Compound & Space group & Case & experiment & Theory & Remark & Computed E$_{g}$ [eV] \\
\hline
defect stannite ZnIn2Se4 & I-42m & - & ZnIn2Se4 (I-42m): band gap 1.82 eV (film, 293 K, optical absorption) & PBEsol+D3 & - & 0.83 \\
CaAl$_{2}$C$_{2}$ & P$\bar{3}$m1 & at 8 GPa & - & HSE & - & 1.63 \\
Mg2CdZnSe4 & Cm & +0.8% biaxial strain in the (001) plane & - & PBEsol+D3(BJ) & - & 1.43 \\
TaB & Cmcm & +4.5% shear strain between [100] and [010] & unstrained TaB (Cmcm): band gap 0 eV (a metal, no gap) & HSE & - & 0.00 \\
TiNi$_{2}$As$_{2}$ & P$\bar{3}$m1 & - & - & LDA & - & 0.00 \\
Cd2HgZnS4 & R3m & +3% uniaxial strain along [1-100], other dimensions held & - & r²SCAN & - & 0.89 \\
Zr2Co2Ni & Immm & - & - & vdW-DF3-opt2 & - & 0.00 \\
ScBi2SbS6 & P1 & - & - & HSE & - & 2.40 \\
ordered Mg$_{0.5}$Zn$_{0.5}$S & P$\bar{4}$m2 & -1% biaxial strain in the (001) plane & - & HSE & - & 3.73 \\
KNa2POS3 & Cm & +3% biaxial strain in the (001) plane & - & HSE & - & 4.34 \\
SrMgSF$_{2}$ & P4mm & - & - & HSE & - & 4.58 \\
ferroelectric orthorhombic HfO$_{2}$ & - & -4.5% uniaxial strain along [001], other dimensions held & unstrained HfO2 (phase not stated): band gap 6.0 eV & r2SCAN0 & - & 7.35 \\
TaNb$_{2}$Mo$_{2}$Rh & I4mm & at 8 GPa & - & HSE & - & 0.00 \\
Zr$_{2}$VC$_{3}$ & I4/mmm & - & - & MS0 & - & 0.00 \\
AlB2N3 & Imm2 & -0.5% uniaxial strain along [010] & - & HSEsol & - & 4.32 \\
HfTaCN & Pmma & on the lattice of HfZrCN & - & GGA-PBEsol & - & 0.00 \\
Ti$_{2}$PdPtZn$_{2}$In$_{2}$ & P$\bar{4}$m2 & - & - & HISS & - & 0.00 \\
rocksalt PbS & - & - & band gap 0.4 eV (galena) & GW (G0W0@PBE) & - & 0.59 \\
Co3NiCu2In2 & Fmmm & - & - & r2SCAN+rVV10 & doubtful: it relaxed to a cell whose proportions differ from the given one's by over 8% & 0.00 \\
CaBeSbH & P3m1 & - & - & HSE & - & 1.87 \\
SrGeNb$_{2}$O$_{8}$ & C2/m & -1% biaxial strain in the (001) plane & - & HSE & - & 5.60 \\
AgAuS & P21/m & -1% biaxial strain in the (100) plane & - & rVV10 & - & 0.48 \\
Sb$_{3}$Se$_{2}$ & R$\bar{3}$m & -1.2% biaxial strain in the (0001) plane & - & HSE & - & 0.00 \\
fergusonite LuNbO4 & C2/c & +2% biaxial strain in the (001) plane & - & TASK & - & 4.83 \\
ScBiO$_{2}$I$_{2}$ & P4mm & on the lattice of YBiO2I2 & - & r2SCAN+D3(BJ) & - & 2.18 \\
LaNiRuSn2 & I-4m2 & - & - & HSE12s & - & 0.00 \\
ordered ZnSe$_{0.25}$S$_{0.5}$Te$_{0.25}$ & I$\bar{4}$ & -2% biaxial strain in the (100) plane & - & HSE & - & 2.57 \\
W$_{2}$IrNi & Pmmm & on the lattice of W2IrPt & - & LDA & - & 0.00 \\
Si$_{4}$C$_{3}$Ge & P$\bar{4}$3m & at 3 GPa & - & MS1 & - & 0.00 \\
Sc$_{2}$O$_{3}$ & P$\bar{4}$2$_{1}$c & - & Sc2O3 (cubic, Ia-3): band gap 6.0 eV & HSE & - & 5.78 \\
TiIrRhIn & I-4m2 & +0.5% biaxial strain in the (001) plane & - & LDA & - & 0.00 \\
ordered Ba$_{0.5}$Sr$_{0.5}$PdGe$_{3}$ & Amm2 & - & - & LDA & - & 0.00 \\